{"compound": "B3Ba2BrS6", "space_group": "#174", "method": "DFT-HSE06", "formation energy per atom [eV/atom]": -1.23}
{"compound": "SbTeTh", "space_group": "#71", "method": "DFT-PBE", "formation energy per atom [eV/atom]": -0.98}
{"compound": "BiBr6Sc", "space_group": "#148", "method": "r2SCAN+rVV10", "formation energy per atom [eV/atom]": -1.33}
{"compound": "B2Ir5Mg2Si", "space_group": "#127", "method": "DFT-r2SCAN", "formation energy per atom [eV/atom]": -0.65}
{"compound": "half-Heusler IrSbZr", "method": "DFT-r2SCAN", "formation energy per atom [eV/atom]": -1.11}
{"compound": "Ga3LaRh", "space_group": "#63", "method": "DFT-r2SCAN", "formation energy per atom [eV/atom]": -0.82}
{"compound": "Cl2F12Sr7", "space_group": "#174", "method": "DFT-r2SCAN", "formation energy per atom [eV/atom]": -4.05}
{"compound": "Ho2O8PV", "space_group": "#119", "method": "DFT-r2SCAN", "formation energy per atom [eV/atom]": -3.32}
{"compound": "Na2O3Pd", "space_group": "#12", "method": "DFT-r2SCAN", "formation energy per atom [eV/atom]": -1.25}
{"compound": "Hf4MoPd", "space_group": "P4/mmm", "method": "DFT-PBE", "formation energy per atom [eV/atom]": -0.22}
{"compound": "InKO6Se2", "space_group": "#147", "method": "DFT-r2SCAN", "formation energy per atom [eV/atom]": -1.26}
{"compound": "As2BaCaO7", "space_group": "#14", "method": "r2SCAN+rVV10", "formation energy per atom [eV/atom]": -2.31}
{"compound": "Li2Hg2Te3", "space_group": "I-4m2", "method": "r2SCAN+rVV10", "formation energy per atom [eV/atom]": -0.53}
{"compound": "BrF8N", "space_group": "#8", "method": "r2SCAN+D4", "formation energy per atom [eV/atom]": -0.82}
{"compound": "BrF6NO", "space_group": "#1", "method": "r2SCAN+D4", "formation energy per atom [eV/atom]": -0.85}
{"compound": "Li2MgSe4Sn", "space_group": "#31", "method": "r2SCAN+rVV10", "formation energy per atom [eV/atom]": -1.09}
{"compound": "AgCsMoS4", "space_group": "#82", "method": "r2SCAN+rVV10", "formation energy per atom [eV/atom]": -0.79}
{"compound": "iodine monochloride (ICl)", "space_group": "#62", "method": "r2SCAN+D4", "formation energy per atom [eV/atom]": -0.22, "experiment": "ICl (P21/c): formation enthalpy = -8.4 kcal/mol, or -0.182 eV/atom (298 K)"}
{"compound": "HIIn2Se3", "space_group": "#8", "method": "r2SCAN+rVV10", "formation energy per atom [eV/atom]": -0.43}
{"compound": "AlF5Sn", "space_group": "#74", "method": "r2SCAN+rVV10", "formation energy per atom [eV/atom]": -3.16}
{"compound": "Be2N5Na3", "space_group": "#4", "method": "DFT-r2SCAN", "formation energy per atom [eV/atom]": -0.43}
{"compound": "Ruddlesden–Popper Cl2Cs2I2Sn", "method": "r2SCAN+rVV10", "formation energy per atom [eV/atom]": -1.60}
{"compound": "Pb2Sn", "space_group": "#164", "method": "DFT-r2SCAN", "formation energy per atom [eV/atom]": 0.09}
{"compound": "double perovskite Ba2YSbO6", "space_group": "Fm-3m", "method": "r2SCAN+rVV10", "formation energy per atom [eV/atom]": -3.03}
{"compound": "NaSc4Se5", "space_group": "R3m", "method": "r2SCAN+rVV10", "formation energy per atom [eV/atom]": -1.83}
{"compound": "Cs2F15Hf2Ta", "space_group": "#83", "method": "DFT-r2SCAN", "formation energy per atom [eV/atom]": -3.66}
{"compound": "Rb2Ti2O5", "space_group": "C2/m", "method": "r2SCAN+rVV10", "formation energy per atom [eV/atom]": -2.95}
{"compound": "Li4Ru", "space_group": "I4/mmm", "method": "DFT-r2SCAN", "formation energy per atom [eV/atom]": 0.54}
{"compound": "LiPt4In4", "space_group": "R-3m", "method": "DFT-r2SCAN", "formation energy per atom [eV/atom]": -0.60}
{"compound": "Cs7AuC58", "space_group": "P2/m", "method": "DFT-r2SCAN", "formation energy per atom [eV/atom]": -0.06}
{"compound": "GeLi2Pt", "space_group": "#216", "method": "DFT-r2SCAN", "formation energy per atom [eV/atom]": -0.66}
{"compound": "boron nitride (BN)", "space_group": "#160", "method": "optB86b-vdW", "formation energy per atom [eV/atom]": -1.35, "experiment": "BN (P63/mmc): formation enthalpy = -250 kJ/mol (298 K, NIST-JANAF thermochemical tables)"}